Simulation summary

Crystal; Symmetry; Case; Method; Remark; Result; observed
Mg2TaPt3; #123; -; DFT-r2SCAN; -; volume per atom 15.7 Å³ per atom; -
V4Ni3; #191; -; DFT-r2SCAN; -; calculated bandgap energy 0.00 eV; -
Cu2Al; #164; -; PET-MAD-S 1.6 (machine-learned potential); -; volume per atom 12.3 Å³ per atom; -
CdSnPAs; #24; substitutional Ge on the As site (GeAs), on 1 of 10 sublattice sites; optB88-vdW; -; ΔE_sub 1.00 eV; -
Zr6Co6Li2Ni; #71; -; DFT-r2SCAN; -; "N(E) within ~0.4 eV of E_F 0.835 states/eV per atom; enthalpy of mixing ΔH_mix from the Immm end members Zr2Co2Li and Zr2Co2Ni -2.433 meV per atom"; -
B2 rhodium aluminide; #221; -; BEEF-vdW; -; N(E) within ~0.4 eV of E_F 0.367 states/eV per atom; -
Th3P4-type zirconium(IV) nitride; -; substitutional Co on the Zr site (CoZr), on 1 of 12 sublattice sites; DFT-HSE06; doubtful; "calculated largest E_g near the Fermi energy 0.867 eV; net spin magnetization integrated over the cell 0.250 μB; highest spin magnetic moment among all atomic sites 0.031 μB"; "undoped Zr3N4 (cubic Th3P4 type, I-43d): band gap 1.6 eV (direct; spectroscopy combined with theory, soft X-ray spectroscopy)"
FeCoSn4; I422; -; DFT-PBEsol; -; "a-axis length 6.321 Å; cell length c 5.375 Å; mass per unit volume 9.117 g/cm3; mean nearest-neighbor separation 2.705 Å; separation of the closest pair of atoms 2.687 Å"; -
Sc3In3Al2N8; #156; substitutional Co on the Al site (CoAl) (site 2 of 2), on 1 of 4 sublattice sites; r2SCAN+rVV10; doubtful: the run may have ended in a false, metastable or unconverged electronic or spin state; ΔE_sub 4.53 eV; -
Zr2Zn3; Fdd2; (100) surface, 6.9 Å film; DFT-HSE06; -; vacuum work function 3.64 eV; -
Sc2SiGeO7; #74; -; SevenNet-l3i5 (machine-learned potential); -; volume per atom 9.9 Å³ per atom; -
V2Au; #12; (0 0 1) surface plane, t_film = 11.8 Å; GAM; -; vacuum work function 4.46 eV; -
Cu3AsTe4; #121; neutral As-on-Te antisite (AsTe), 32-atom supercell; DFT-r2SCAN; -; N(E) within ~0.4 eV of E_F 0.403 states/eV per atom; -
carbon; #191; 2D sheet, 1 ML; rMGGAC; doubtful; vacuum work function 4.25 eV; C (graphene, P63/mmc): work function 4.34 eV (monolayer, film)
SrZrGeO5; #15; substitutional Sn on the Zr site (SnZr), on 1 of 4 sublattice sites; DD-r2SCANH; -; "calculated largest E_g near the Fermi energy 6.827 eV; calculated energy separation between the highest filled and lowest empty states 6.827 eV"; -
Co3Ni3Si4; Pmm2; Au substituting for Ni (next to 2 Co, 3 Ni and 6 Si), 1 in 12; DFT-HSE06; -; "N(E) within ~0.4 eV of E_F 0.234 states/eV per atom; spin polarization P close to the Fermi level -2.74 %; net spin magnetization integrated over the cell 17.06 μB; highest spin magnetic moment among all atomic sites 1.927 μB"; -